At the r2SCAN meta-GGA level, MgTiRuRh (F-43m) shows a mean atomic volume of 14.5 Å^3/atom. At the r2SCAN meta-GGA level, rhombohedral YNiCu$_{2}$ intermetallic (R3m) shows a mean atomic volume of 16.3 Å^3/atom. At the r2SCAN meta-GGA level, tetragonal Co$_{3}$Zn intermetallic (P4/mmm) shows a mean atomic volume of 11.4 Å^3/atom. According to r2SCAN meta-GGA, orthorhombic Ag$_{5}$AuZn$_{6}$ intermetallic (Cmmm) has a mean atomic volume of 15.5 Å^3/atom. According to r2SCAN meta-GGA, monoclinic TlIn$_{5}$S$_{8}$ (thallium indium sulfide) (Cm) has a mean atomic volume of 24.1 Å^3/atom. At the r2SCAN meta-GGA level, tetragonal Ni$_{12}$Cu$_{3}$Zn intermetallic (P4/mmm) shows a mean atomic volume of 10.8 Å^3/atom. According to r2SCAN meta-GGA, tetragonal Sc$_{5}$FeCu$_{4}$ intermetallic (P4/mmm) has a mean atomic volume of 16.9 Å^3/atom. At the r2SCAN+rVV10 level, C30H36Br2N2O4 (P-1) shows a mean atomic volume of 9.1 Å^3/atom. Experiment gives it a volume of 9.52 Å³/atom (153 K, diffraction). At the r2SCAN meta-GGA level, Li2Mg2NiIrSn2 (P-4m2) shows a mean atomic volume of 15.8 Å^3/atom. According to r2SCAN meta-GGA, trigonal MgCu$_{8}$In$_{3}$ intermetallic (P3m1) has a mean atomic volume of 14.4 Å^3/atom. According to r2SCAN+U, V3O5F (P-1) has a mean atomic volume of 10.2 Å^3/atom. At the r2SCAN+U level, monoclinic Ca$_{2}$V(PO$_{4}$)(P$_{2}$O$_{7}$) (P2$_{1}$/c) shows a mean atomic volume of 11.8 Å^3/atom. In experiments on it, the volume is 11.74 Å³/atom (296 K, diffraction). At the r2SCAN meta-GGA level, tetragonal LaPtBN (P4/nmm) shows a mean atomic volume of 14.5 Å^3/atom. At the r2SCAN meta-GGA level, orthorhombic Ba$_{6}$Sr$_{5}$ intermetallic (Immm) shows a mean atomic volume of 63.3 Å^3/atom. At the r2SCAN+rVV10 level, rhombohedral KGdTeSe (R3m) shows a mean atomic volume of 32.2 Å^3/atom. According to r2SCAN meta-GGA, Co₂TiMg (P4/mmm) has a mean atomic volume of 13.6 Å^3/atom.